When MgTe (space group Fm-3m) (started as rocksalt) is calculated with GW (G₀W₀@LDA), the calculated band gap is 1.2 eV. Experiment gives MgTe (phase not stated) a band gap of 3.6 eV.
When a sheet of InGaTe2 is calculated with HSE03, the calculated band gap is 1.7 eV.
We ran LDA on a nanosheet of antimony triiodide (+1.6% equibiaxial in-plane strain) and found that its calculated band gap is 2.1 eV.
We ran HSE06@PBE on wurtzite indium phosphide (space group P63mc) (under biaxial strain of -2% in the (11-20) plane) and found that its calculated band gap is 1.5 eV. Measurements on InP (P63mc) find a band gap of 1.42 eV (nanostructure, 300 K, photoluminescence).
When MnNiAsBr (space group P3m1) is calculated with PBEsol, the calculated band gap is 0.0 eV.
We ran GW (G₀W₀@LDA) on HfSiO4 (space group Cmmm) and found that its calculated band gap is 4.0 eV. As measured, HfSiO4 (amorphous) has a band gap of 6.0 eV.
We ran PBEsol on CuWO3 (space group Pm-3m) (cell parameters taken from LiWO3) and found that its calculated band gap is 0.0 eV.
When ZrTiSiGe (space group Pmmm) (uniaxially strained by +3% along [001]) is calculated with PBE, the calculated band gap is 0.0 eV.
When jadeite (NaAlSi2O6) (space group C2/c) (under biaxial strain of +1.5% in the (001) plane) is calculated with HSE06@PBE, the calculated band gap is 7.2 eV.
When antifluorite Li2Te (space group Fm-3m) (at 6 GPa) is calculated with GW (G₀W₀@PBEsol), the calculated band gap is 3.3 eV.
We ran PBEsol on CaCu5 (space group P6/mmm) (under biaxial strain of +1.5% in the (0001) plane) and found that its calculated band gap is 0.0 eV.
We ran HSE03 on ScPb2NbO6 (space group Pmm2) (uniaxial strain ∥ [010]: +1.6%, transverse dimensions constant) (remark: doubtful: the step to a band edge, which was taken from another method's bands, may not hold here) and found that its calculated band gap is 3.3 eV. Measurements on unstrained ScPb2NbO6 (alloy, Pm-3m) find a band gap of 3.2 eV (optical absorption edge).
When tin dioxide (space group P42/nmc) is calculated with LAK, the calculated band gap is 1.9 eV. Measurements on SnO2 (tetragonal) find a band gap of 3.6 eV (bulk value).
When FeB-type hafnium monosilicide (under biaxial strain of +1% in the (001) plane) is calculated with AM05, the calculated band gap is 0.0 eV.
When B3 aluminum arsenide (uniaxially strained by -2% along [111]) is calculated with HSE06@PBE, the calculated band gap is 2.0 eV. When unstrained AlAs (cubic, F-43m) is measured, the band gap is 2.16 eV (indirect).
When elpasolite CLYC (uniaxially strained by +1% along [110]) is calculated with HSE06, the calculated band gap is 6.4 eV. Experiment gives unstrained Cs2LiYCl6 (Fm-3m) a band gap of 7.5 eV (estimate from optical spectroscopy).
When alpha-cristobalite SiO2 (space group P41212) is calculated with HSE06, the calculated band gap is 7.4 eV. In the lab, SiO2 (amorphous, fused silica) shows a band gap of 9.0 eV (298 K).
We ran PBE0 on Ge7Si (space group P3m1) and found that its calculated band gap is 1.1 eV.
We ran PBEsol on PdCuCoSn (space group P3m1) and found that its calculated band gap is 0.0 eV.
When cubic strontium titanate (under biaxial strain of -2% in the (111) plane) is calculated with GW (G₀W₀@PBE), the calculated band gap is 3.3 eV. When unstrained SrTiO3 (cubic perovskite, Pm-3m) is measured, the band gap is 3.3 eV (indirect, approximate).
When h-boron nitride (uniaxially strained by +0.5% along [1-100]) is calculated with GFN1-xTB (tight binding), the calculated band gap is 3.3 eV. In the lab, unstrained BN (hexagonal, P63/mmc) shows a band gap of 5.9 eV (direct).
When β-NaFeO2-type zinc germanium nitride is calculated with PBE+D3(BJ), the calculated band gap is 1.9 eV. In experiments on it, the band gap is 3.3 eV (approximate value).
We ran r2SCAN on Zn3GaPAs2 (space group P-6m2) (cell parameters taken from Zn3InPAs2) and found that its calculated band gap is 0.0 eV.
We ran GW (G₀W₀@PBE) on cubic BaTiO3 (space group Pm-3m) (-2% uniaxial strain along [001]) and found that its calculated band gap is 3.1 eV. Experiment gives unstrained BaTiO3 (Pm-3m) a band gap of 3.41 eV (thermal gap from high-temperature equilibrium conductivity (above 600 C), conductivity minimum vs PO2).
We ran PBEsol0 on lead-tin yellow type I (Pb2SnO4) (space group P42/mbc) and found that its calculated band gap is 3.8 eV.
We ran r2SCAN+D3(BJ) on a sheet of InTeI (+3% uniaxial strain along a shortest lattice vector) and found that its calculated band gap is 2.2 eV.
We ran B3LYP on HfTi2SiO8 (space group Pmmm) (at 7.5 GPa) and found that its calculated band gap is 3.2 eV.
We ran PBE on LiLaCdP2 (space group Pmmm) (under an applied pressure of 5 GPa) and found that its calculated band gap is 0.0 eV.
When ZrSe2 (space group Fm-3m) is calculated with PBE, the calculated band gap is 0.0 eV. When ZrSe2 (P-3m1) is measured, the band gap is 1.18 eV.
We ran HSEsol on ferroelectric lithium tantalate (space group R3c) and found that its calculated band gap is 5.3 eV. When it is measured, the band gap is 4.8 eV (powder, UV-vis diffuse reflectance).
We ran HSEsol on ordered W0.5Mo0.5Si2 (space group P2) (uniaxially strained by +4.5% along [100]) (remark: doubtful: the step to a band edge, which was taken from another method's bands, may not hold here) and found that its calculated band gap is 0.3 eV.
We ran PBEsol on ScAl2BSb4 (space group P3m1) and found that its calculated band gap is 0.0 eV.